{"formula": "CsNiCl3-type cesium cadmium bromide(10-10)", "case": "19.8 Å thick layer", "expt.": "bulk CsCdBr3 (P63/mmc): optical gap 4.1 eV (experimental value quoted from earlier work)", "xc": "HSE06@PBE", "computed band gap [eV]": 4.10}